First-principles data

trigonal MgBe2P2 (magnesium beryllium phosphide) (space group #164), -0.8% [11-20] uniaxial strain / LDA (remark: without LO-TO splitting) / ω_max(Γ): 537 cm-1
orthorhombic Li-Ga compound Li2Ga (space group #63), biaxial ε_∥ = +1%, (010) plane / PBEsol / average volume per atom: 15 Å3/atom [measured: unstrained Li2Ga (Cmcm): volume 15.83 Å³/atom (diffraction)]
CuPt-ordered Ga0.5Al0.5As, under 1 GPa pressure / PBEsol / average volume per atom: 23 Å3/atom
monoclinic ordered Zr0.25Hf0.75O2 (space group #12), under 6 GPa pressure / MACE-MPA-0 (machine-learned potential) / average volume per atom: 13 Å3/atom
monoclinic manganese phosphorus triselenide (space group #12) / r²SCAN / total magnetic moment per atom: 0.0 μB per atom
WSeTe, 2D form, in-plane ε_xx = ε_yy = +3% / PBE / E_strained − E_unstrained: 20.56 meV per atom / mean in-plane 2D stress (positive = tensile): 3.224 N/m
monoclinic SnGeSi2O8 (space group #6) / LDA (remark: doubtful: it includes the strain energy of another functional's geometry) / formation enthalpy: -2.5 eV/atom
B2 MgSc (space group #221), -0.8% [110] uniaxial strain / r²SCAN / calculated bandgap energy: 0.0 eV
rhombohedral ReAg2Cl6 (rhenium silver chloride) (space group #148) / HSE06@PBE / largest atomic spin magnetic moment: 2.139 μB
orthorhombic Mn-Fe-Co compound MnFe2Co3 (space group #65) / LDA / largest atomic spin magnetic moment: 2.885 μB
Sb2STe2, 2D form, in-plane ε_xx = ε_yy = +0.75% / PET-OMat-S+D3(BJ) (machine-learned potential) / E_strained − E_unstrained: 0.724 meV per atom / mean in-plane 2D stress (positive = tensile): 0.511 N/m
orthorhombic NaSrTa2O6 (sodium strontium tantalum oxide) (space group #65), biaxial ε_∥ = -2%, (001) plane / LAK / average volume per atom: 13 Å3/atom
Sc2SSeTe, 2D form / PBE (remark: doubtful) / ionization energy: 5.6 eV
tetragonal RbScTiO4 (rubidium scandium titanium oxide) (space group #107) / PBEsol (remark: doubtful) / electron band mass: 1.25 m0
Ti2SSe3, sheet, +0.75% uniaxial strain in its plane, at right angles to a shortest lattice vector / PBEsol / electron work function: 5.4 eV
tetragonal In2BAlN4 (space group #82), biaxial ε_∥ = +2%, (001) plane / PBEsol / E_strained − E_unstrained: 6.215 meV per atom / mean in-plane normal stress in the tension-positive convention: 4.437 GPa
orthorhombic BaSrHfSnO6 (space group #47) / r²SCAN / a-axis length: 4.134 Å / lattice parameter b: 5.811 Å / cell length c: 5.825 Å / mass per unit volume: 7.335 g/cm³ / average distance from each atom to its closest neighbor: 2.224 Å / shortest O–neighbor distance in the first coordination shell: 2.049 Å
monoclinic Mg2ZnO3 (magnesium zinc oxide) (space group #12) / rigid-ion Morse (force field) / average volume per atom: 9 Å3/atom
In3GaSe3S (space group P3m1), -1.2% biaxial strain in the (0001) plane / PBE+D3(BJ) / E_strained − E_unstrained: 2.116 meV per atom / mean in-plane normal stress in the tension-positive convention: -1.060 GPa
WPtS4 (space group P2/m), at 0.5 GPa / rVV10 / calculated bandgap energy: 0.0 eV
monoclinic Pb6OTe5 (space group #12), (001) biaxial strain, ε_∥ = +2.4%, ε_⊥ = 0 / PBE / E_strained − E_unstrained: 5.024 meV per atom / mean in-plane normal stress in the tension-positive convention: 0.933 GPa
triclinic CuFeRh2F12 (copper iron rhodium fluoride) (space group #2) / PET-OMat-S (machine-learned potential) / average volume per atom: 13 Å3/atom
TaP (space group P-6m2), -2.25% biaxial strain in the (11-20) plane / PBE / average volume per atom: 16 Å3/atom
monoclinic NbWTi2O8 (niobium tungsten titanium oxide) (space group #8) / PET-OMat-S (machine-learned potential) (remark: doubtful: it relaxed to a cell whose proportions differ from the given one's by over 8%) / average volume per atom: 13 Å3/atom
monoclinic Ta2W3CN4 (space group #8) / r²SCAN+rVV10 (remark: doubtful: it includes the strain energy of another functional's geometry) / formation enthalpy: -0.7 eV/atom
SnSiS4 (space group P-4m2) / PBE+D3(BJ) / lowest Γ-point phonon frequency excluding acoustic modes (imaginary reported as negative): 42.13 cm-1 / one-third of the trace of the high-frequency dielectric tensor: 5.953 / directionally averaged long-wavelength refractive index: 2.440
monoclinic ordered WS0.5Se1.5 (space group #10), biaxial ε_∥ = +2%, (001) plane / MACE-MPA-0+D3(BJ) (machine-learned potential) / average volume per atom: 20 Å3/atom
trigonal Cu2InAlO4 (copper indium aluminum oxide) (space group #164) / r²SCAN / calculated bandgap energy: 1.0 eV
Al3GaS6 (space group R3), +0.75% uniaxial strain along [0001] / PBE / ε(0): 19
monoclinic BaNi2GeAs (space group #12), ordered C2/m structure with 56% unlike-atom pairs / LAK (remark: doubtful: it includes the strain energy of another functional's geometry) / energy relative to the C2/m ordering with 44% unlike pairs: -8.126 meV per atom
InAg3O2 (space group Cmme), at 6 GPa / PBEsol / calculated bandgap energy: 0.0 eV
tetragonal vanadium dioxide (space group #141) / PBE (remark: without LO-TO splitting) / ω_max(Γ): 586 cm-1 [measured: VO2 (low-temperature phase, P21/c): highest zone-centre phonon 710 cm⁻¹ (infrared-active, E perpendicular to a_m, infrared spectroscopy)]